* Cd₄Zn₄STe₇ (space group Cm), -1% equibiaxial strain in (100): PBE d_max from Zn to its first coordination shell 2.733 angstrom, strain perpendicular to the (100) plane 1.030 %
* HgS (space group P3221), on the lattice of HgSe: GW (G0W0 from PBE) calculated E_g (direct) 3.275 eV [experimental value: unstrained HgS (hexagonal, P3121): band gap = 2.0 eV (300 K)]
* CdHgS₂ (space group P4̄m2): PET-OMat-S (machine-learned potential) volume per atom 27 Å^3/atom
* HfGeSi2O8 (space group Cmm2): r2SCAN calculated E_g (direct) 3.355 eV
* Ti2NbCu3 (space group P3m1), at 15 GPa: PET-MAD-S 1.6 (machine-learned potential) volume per atom 13 Å^3/atom
* beta-TeO₃: PBEsol a 4.965 angstrom, cell length c 13.14 angstrom, D_calc 6.237 g/cm³, mean NN distance 1.935 angstrom, shortest Te–neighbor distance in the first coordination shell 1.935 angstrom, d_max from Te to its first coordination shell 1.935 angstrom [experimental value: a = 4.901, c = 13.03 Å (powder X-ray diffraction), density = 5.07 g/cm³]
* Zn₅S₄Se (space group R3m): PBE m_e* 0.15 mₑ
* Mo4AlS8 (space group F-43m): LDA magnetic moment per atom 0.0 Bohr magnetons per atom